Computed values

When mercury(II) sulfide in Pmn21, no. 31 is calculated with CHGNet 0.3.0 (machine-learned potential), the cell volume per atom is 26.7 Å^3/atom. In the lab, HgS (F-43m) shows a volume of 25.05 Å³/atom (diffraction).

We ran DFT (PBEsol) on Sc6GeTe5 in C2/m, no. 12 and found that its cell volume per atom is 23.8 Å^3/atom.

When LaPt2Ni3 in P6/mmm, no. 191 is calculated with r2SCAN meta-GGA, the cell volume per atom is 16.2 Å^3/atom.

We ran EAM (force field) on Ta3AgAu in I4mm, no. 107 (remark: doubtful: it relaxed to a cell whose proportions differ from the given one's by over 8%) and found that its cell volume per atom is 18.2 Å^3/atom.